r²SCAN+rVV10 gives H2NiO2 (P-3m1) a V/N of 7.4 Å³ per atom. Measurements on H2NiO2 (P-3m1) find a volume of 7.80 Å³/atom (293 K, diffraction). PET-MAD-S 1.6 (machine-learned potential) gives ZnHF (No. 216) a V/N of 9.7 Å³ per atom. GGA-PBEsol gives Al₂Ti₄CN (No. 164) (external pressure of 2.5 GPa) a V/N of 13.1 Å³ per atom. rVV10 gives intermetallic RhCo (No. 187) a V/N of 13.1 Å³ per atom. PET-OMAD-S (machine-learned potential) predicts that anatase-type SnO₂ has a V/N of 13.7 Å³ per atom. Experiment gives SnO2 (P42/mnm) a volume of 11.91 Å³/atom (diffraction). PET-MAD-S 1.6 (machine-learned potential) gives TaPbSe2 (P-6m2) a V/N of 24.8 Å³ per atom. Experiment gives TaPbSe2 (P-6m2) a volume of 23.96 Å³/atom (diffraction). PET-OMat-S (machine-learned potential) gives intermetallic TiMoAl₄ (No. 38) (-1% equibiaxial strain in (010)) a V/N of 15.4 Å³ per atom. LDA predicts that CsCl-type AlRh (external pressure of 7.5 GPa) has a V/N of 12.5 Å³ per atom. LDA gives Ca₂HgSb (calcium mercury antimonide) (No. 225) a V/N of 25.3 Å³ per atom. LDA predicts that K₂TaNbO₆ (potassium tantalum niobium oxide) (No. 160) has a V/N of 12.3 Å³ per atom. GFN1-xTB (tight binding) predicts that In₄P₃Sb (No. 38) (uniaxial [010] strain of +2.4%) has a V/N of 28.4 Å³ per atom. PET-OMAD-S (machine-learned potential) predicts that Hg₃Pb₃S₃TeSe₂ (No. 157) has a V/N of 31.5 Å³ per atom. revPBE gives Pb₃HgMgTe₅ (lead mercury magnesium telluride) (No. 160) (external pressure of 2 GPa) a V/N of 31.9 Å³ per atom. GGA-PBE gives NiAs-type MoN (No. 194) (uniaxial [0001] strain of +2.4%) a V/N of 10.1 Å³ per atom. As measured, unstrained MoN (P63mc) has a volume of 10.01 Å³/atom (diffraction). MACE-MPA-0 (machine-learned potential) predicts that TiTeO4 (Cmmm) has a V/N of 12.6 Å³ per atom. GGA-PBEsol predicts that intermetallic FeCo (No. 221) has a V/N of 10.9 Å³ per atom. Experiment gives it a volume of 11.66 Å³/atom (diffraction). r²SCAN predicts that elpasolite InNaCs₂F₆ has a V/N of 17.5 Å³ per atom. Experiment gives it a volume of 17.65 Å³/atom (diffraction). GGA-PBEsol gives Li₂SiO₃ (No. 36) (-2.4% equibiaxial strain in (001)) a V/N of 9.5 Å³ per atom. In experiments on unstrained Li2SiO3 (Cmc21), the volume is 9.83 Å³/atom (298 K, diffraction). GGA-PBEsol predicts that LaBiFe2O6 (R3) (-0.8% biaxial strain in the (0001) plane) (remark: doubtful: the cells may be in different spin or electronic states, so their differences needn't come from the stated change) has a V/N of 11.3 Å³ per atom. Stillinger-Weber (force field) gives Hg₇S₄Se₃ (No. 160) a V/N of 26.4 Å³ per atom. GGA-PBEsol gives Fe2Pt3Pd3 (P4mm) (+1.6% biaxial strain in the (001) plane) a V/N of 14.3 Å³ per atom. GGA-PBEsol gives Al₃PSb₂ (No. 156) a V/N of 26.1 Å³ per atom. GGA-PBE gives calcite-type GaBO₃ (No. 167) (+3% equibiaxial strain in (0001)) a V/N of 9.3 Å³ per atom. Experimentally, unstrained GaBO3 (R-3c) has a volume of 8.53 Å³/atom (100 K, diffraction). PW91 gives Pb₃Se₂Te (No. 164) (-1.5% equibiaxial strain in (0001)) a V/N of 31.2 Å³ per atom. r²SCAN+D3(BJ) gives ReSnS₂Te₂ (No. 31) a V/N of 24.7 Å³ per atom. GGA-PBEsol predicts that Li2I3 (R-3c) has a V/N of 28.8 Å³ per atom. MACE-MPA-0 (machine-learned potential) predicts that LiGaSe₂ (lithium gallium selenide) (No. 72) has a V/N of 25.7 Å³ per atom. When LiGaSe2 (Pna21) is measured, the volume is 22.98 Å³/atom (diffraction). GGA-PBEsol predicts that KOs₂S₆ (potassium osmium sulfide) (No. 227) (external pressure of 8 GPa) has a V/N of 20.3 Å³ per atom. GGA-PBE predicts that intermetallic Lu₂Fe₂In (No. 127) has a V/N of 19.7 Å³ per atom. LDA gives TiNaSSe (No. 25) a V/N of 24.7 Å³ per atom. GGA-PBE predicts that intermetallic Ho₂Ni₂In (No. 127) has a V/N of 19.7 Å³ per atom. MS2 gives Li₂TaNbO₆ (lithium tantalum niobium oxide) (No. 107) (-0.75% equibiaxial strain in (001)) a V/N of 12.5 Å³ per atom.